{"formula": "calcium aluminum telluride (CaAl2Te4)", "sg": "Cccm, no. 66", "xc": "PBEsol", "volume per atom [Å3/atom]": 30.4}
{"formula": "ordered Sn0.6Si0.4", "sg": "I41/amd, no. 141", "xc": "optB88-vdW", "volume per atom [Å3/atom]": 29.7}
{"formula": "KMg2BO3Br2", "sg": "R32", "xc": "HSE06", "volume per atom [Å3/atom]": 23.4}
{"formula": "BeAg2SiS4", "sg": "I-4", "xc": "r2SCAN", "volume per atom [Å3/atom]": 19.1}
{"formula": "ordered RbCaAs0.5Sb0.5", "sg": "P4mm, no. 99", "xc": "r2SCAN", "volume per atom [Å3/atom]": 38.1}
{"formula": "indium gallium antimonide (In2GaSb3)", "sg": "Cmc21, no. 36", "xc": "PBEsol", "volume per atom [Å3/atom]": 32.5}
{"formula": "Hg7S2Se3Te2", "sg": "R3m", "xc": "PET-MAD-S 1.6+D3(BJ) (machine-learned potential)", "volume per atom [Å3/atom]": 29.7}
{"formula": "francium zinc fluoride (Fr2ZnF5)", "sg": "P4/mmm, no. 123", "case": "-2% uniaxial strain along [110]", "xc": "PET-MAD-S 1.6 (machine-learned potential)", "volume per atom [Å3/atom]": 20.3}
{"formula": "AsBaPRu2", "sg": "I4mm, no. 107", "xc": "rSCAN", "volume per atom [Å3/atom]": 20.8}
{"formula": "Sc-Pt-Pd compound Sc2PtPd", "sg": "P4/mmm, no. 123", "xc": "PBEsol", "volume per atom [Å3/atom]": 17.4}
{"formula": "CdSSeSn", "sg": "P-6m2, no. 187", "xc": "rev-vdW-DF2", "volume per atom [Å3/atom]": 24.9}
{"formula": "nickel", "sg": "Pm-3n, no. 223", "xc": "PBEsol", "volume per atom [Å3/atom]": 10.6, "lab value": "Ni (Fm-3m): volume 10.94 Å³/atom (293 K, diffraction)"}
{"formula": "Pt-In compound Pt5In", "sg": "P-62m, no. 189", "case": "-0.8% biaxial strain in the (0001) plane", "xc": "PET-OMat-S (machine-learned potential)", "volume per atom [Å3/atom]": 16.3}
{"formula": "barium gold germanide (BaAu2Ge2)", "sg": "I4/mmm, no. 139", "xc": "HISS+SOC", "volume per atom [Å3/atom]": 22.4}
{"formula": "Be3HgS3Te", "sg": "R3m, no. 160", "xc": "r2SCAN", "volume per atom [Å3/atom]": 19.2}
{"formula": "MgPb2SSe2", "sg": "Cmc21, no. 36", "xc": "HISS", "volume per atom [Å3/atom]": 27.5}